When Ta2Co (space group I4/mcm) is calculated with DFT-r2SCAN, the lattice parameter a is 6.080 Å, the unit-cell edge length c is 4.965 Å, the calculated density is 15.23 g/cm³, the average nearest-neighbour interatomic distance is 2.559 Å, the smallest first-neighbour distance of cobalt is 2.483 Å and the d_max from Co to its first coordination shell is 2.596 Å. Measurements on Ta2Co (I4/mcm) find a = 6.116, c = 4.969 Å (diffraction).
When cubic double perovskite Sr2AlTaO6 (at 2.5 gigapascals) is calculated with DFT-HSE06, the lattice parameter a is 7.751 Å, the calculated density is 6.835 g/cm³, the average nearest-neighbour interatomic distance is 2.078 Å, the smallest first-neighbour distance of strontium is 2.741 Å, the d_max from Sr to its first coordination shell is 2.741 Å and the dilatation ΔV/V is -1.284 %. As measured, Sr2AlTaO6 (double perovskite, Fm-3m) at ambient pressure has a = 7.791 Å.
When AlVO4 (space group Fd-3m, No. 227) is calculated with DFT-HSE06, the lattice parameter a is 8.040 Å, the calculated density is 3.627 g/cm³, the average nearest-neighbour interatomic distance is 1.714 Å and the mean bond length at the V site for 4-fold coordination is 1.701 Å.
When ScGaN2 (space group R-3m, No. 166) (+1% axial strain in the [0001] direction) is calculated with DFT-r2SCAN, the lattice parameter a is 3.113 Å, the unit-cell edge length c is 15.02 Å, the calculated density is 5.639 g/cm³, the average nearest-neighbour interatomic distance is 2.175 Å, the smallest first-neighbour distance of gallium is 2.159 Å and the d_max from Ga to its first coordination shell is 2.159 Å.
When calcium titanate-type MgAl2O4 (+0.75% axial strain in the [100] direction) is calculated with DFT-r2SCAN, the lattice parameter a is 2.796 Å, the b-axis length is 9.167 Å, the unit-cell edge length c is 9.358 Å, the calculated density is 3.939 g/cm³, the average nearest-neighbour interatomic distance is 1.902 Å and the smallest first-neighbour distance of oxygen is 1.836 Å. Experiment gives MgAl2O4 (Cmcm) a = 2.79, b = 9.213, c = 9.397 Å (single crystal, single-crystal X-ray diffraction, on the paper's own axes). Experiment gives unstrained MgAl2O4 (spinel, Fd-3m) a density of 3.58 g/cm³ (transparent ceramic).
We ran DFT-r2SCAN on CaY3 (space group P-6m2, No. 187) and found that its lattice parameter a is 3.686 Å, its unit-cell edge length c is 12.03 Å, its calculated density is 3.598 g/cm³ and its average nearest-neighbour interatomic distance is 3.568 Å.
We ran DFT-r2SCAN on Hg3SSe2 (space group P3m1) and found that its lattice parameter a is 4.310 Å, its unit-cell edge length c is 21.17 Å, its calculated density is 7.720 g/cm³, its average nearest-neighbour interatomic distance is 2.629 Å, its smallest first-neighbour distance of mercury is 2.571 Å and its d_max from Hg to its first coordination shell is 2.695 Å.
We ran DFT-r2SCAN on BaS2 (space group I4/mcm) (+0.5% biaxial strain in the (001) plane) and found that its lattice parameter a is 6.395 Å, its unit-cell edge length c is 8.180 Å, its calculated density is 4.000 g/cm³, its average nearest-neighbour interatomic distance is 2.497 Å, its smallest first-neighbour distance of sulfur is 2.107 Å and its d_max from S to its first coordination shell is 2.107 Å. Experimentally, unstrained BaS2 (YbS2 type, C2/c) has a density of 3.84 g/cm³ (single crystal, X-ray density, X-ray diffraction).
We ran DFT-r2SCAN on rock-salt CaTe (space group Fm-3m, No. 225) and found that its lattice parameter a is 6.380 Å, its calculated density is 4.288 g/cm³, its average nearest-neighbour interatomic distance is 3.190 Å and its mean bond length at the Te site for 6-fold coordination is 3.190 Å. Experiment gives CaTe (Fm-3m) a = 6.358 Å (cubic) and a density of 4.33 g/cm³ (B1).
When CO2 (space group C2, No. 5) (-3% (001) biaxial strain) is calculated with DFT-r2SCAN, the lattice parameter a is 5.853 Å, the b-axis length is 9.668 Å, the unit-cell edge length c is 4.030 Å, the calculated density is 2.782 g/cm³, the average nearest-neighbour interatomic distance is 1.374 Å and the smallest first-neighbour distance of oxygen is 1.361 Å. When unstrained CO2 (dry ice, Pa-3) is measured, the density is 1560 kg/m³.
When CaZrO3 (space group R3c) is calculated with DFT-PBEsol, the lattice parameter a is 5.625 Å, the unit-cell edge length c is 14.30 Å, the calculated density is 4.560 g/cm³ and the average nearest-neighbour interatomic distance is 2.099 Å. As measured, CaZrO3 (perovskite type, Pnma) has a density of 4.621 g/cm³ (X-ray cell volume).
We ran DFT-HSE06 on Cs2SrF4 (space group I4/mmm, No. 139) and found that its lattice parameter a is 4.765 Å, its unit-cell edge length c is 15.03 Å, its calculated density is 4.179 g/cm³, its average nearest-neighbour interatomic distance is 2.528 Å, its smallest first-neighbour distance of fluorine is 2.383 Å and its d_max from F to its first coordination shell is 2.406 Å.
We ran DFT-r2SCAN on alpha-Ge3N4 (+1.2% axial strain in the [11-20] direction) and found that its lattice parameter a is 8.216 Å, its unit-cell edge length c is 5.925 Å, its calculated density is 5.212 g/cm³, its average nearest-neighbour interatomic distance is 1.834 Å, its smallest first-neighbour distance of germanium is 1.824 Å and its d_max from Ge to its first coordination shell is 1.853 Å. Experimentally, unstrained Ge3N4 (α, P31c) has a = 8.196, c = 5.93 Å and a density of 5.25 g/cm³.
When In2BP3 (space group I-4m2, No. 119) (+1.5% axial strain in the [001] direction) is calculated with DFT-r2SCAN, the lattice parameter a is 3.752 Å, the unit-cell edge length c is 17.48 Å, the calculated density is 4.501 g/cm³, the average nearest-neighbour interatomic distance is 2.321 Å, the smallest first-neighbour distance of phosphorus is 2.151 Å and the d_max from P to its first coordination shell is 2.491 Å.
When InGa2N2As (space group P3m1, No. 156) is calculated with DFT-r2SCAN, the lattice parameter a is 3.567 Å, the unit-cell edge length c is 8.847 Å, the calculated density is 6.083 g/cm³, the average nearest-neighbour interatomic distance is 2.041 Å, the smallest first-neighbour distance of nitrogen is 1.928 Å and the d_max from N to its first coordination shell is 2.179 Å.
When β-Ga2O3 (-1.6% axial strain in the [100] direction) is calculated with DFT-r2SCAN, the lattice parameter a is 12.09 Å, the b-axis length is 3.062 Å, the unit-cell edge length c is 5.858 Å, the calculated density is 5.915 g/cm³, the average nearest-neighbour interatomic distance is 1.864 Å and the smallest first-neighbour distance of gallium is 1.840 Å. Experiment gives Ga2O3 (beta (monoclinic), C2/m) a = 12.214, b = 3.037, c = 5.798 Å (on the paper's own axes). Experiment gives unstrained Ga2O3 (beta, C2/m) a density of 5.88 g/cm³.
We ran DFT-r2SCAN on Ca2HfZrSbP3 (space group Pm, No. 6) (-0.5% (001) biaxial strain) and found that its lattice parameter a is 6.796 Å, its b-axis length is 3.897 Å, its unit-cell edge length c is 7.207 Å, its calculated density is 5.173 g/cm³, its average nearest-neighbour interatomic distance is 2.728 Å and its smallest first-neighbour distance of hafnium is 2.611 Å.
We ran DFT-PBEsol on Zr2TiNbN4 (space group I4/mmm) and found that its lattice parameter a is 4.437 Å, its unit-cell edge length c is 8.861 Å, its calculated density is 7.219 g/cm³ and its average nearest-neighbour interatomic distance is 2.195 Å.
When Pb3Cd2SeTe4 (space group R-3m, No. 166) is calculated with DFT-r2SCAN, the lattice parameter a is 4.446 Å, the unit-cell edge length c is 54.24 Å, the calculated density is 7.702 g/cm³ and the average nearest-neighbour interatomic distance is 3.088 Å.
We ran DFT-r2SCAN on MgB2S4 (space group I4/m) and found that its lattice parameter a is 6.862 Å, its unit-cell edge length c is 5.193 Å, its calculated density is 2.365 g/cm³, its average nearest-neighbour interatomic distance is 2.021 Å and its mean bond length at the S site for 2-fold coordination is 1.932 Å.
We ran DFT-r2SCAN on W2IrNi (space group Pmm2, No. 25) and found that its lattice parameter a is 2.727 Å, its b-axis length is 4.348 Å, its unit-cell edge length c is 4.753 Å, its calculated density is 18.23 g/cm³, its average nearest-neighbour interatomic distance is 2.669 Å and its smallest first-neighbour distance of tungsten is 2.657 Å.
We ran DFT-r2SCAN on MoPd4 (space group R-3m, No. 166) and found that its lattice parameter a is 2.764 Å, its unit-cell edge length c is 33.96 Å, its calculated density is 11.57 g/cm³, its average nearest-neighbour interatomic distance is 2.740 Å, its smallest first-neighbour distance of molybdenum is 2.724 Å and its d_max from Mo to its first coordination shell is 2.764 Å.
We ran DFT-r2SCAN on Nb2O5 (space group C2/m, No. 12) (+1.6% axial strain in the [100] direction) and found that its lattice parameter a is 8.471 Å, its b-axis length is 6.728 Å, its calculated density is 3.577 g/cm³, its average nearest-neighbour interatomic distance is 1.854 Å, its smallest first-neighbour distance of oxygen is 1.818 Å and its d_max from O to its first coordination shell is 1.908 Å. As measured, unstrained Nb2O5 (phase not stated) has a density of 4.6 g/cm³ (given as specific gravity).
When Mg6SO3Se2 (space group P1) is calculated with DFT-r2SCAN, the lattice parameter a is 6.190 Å, the b-axis length is 6.218 Å, the unit-cell edge length c is 6.414 Å, the calculated density is 3.070 g/cm³, the average nearest-neighbour interatomic distance is 2.112 Å and the smallest first-neighbour distance of magnesium is 1.954 Å.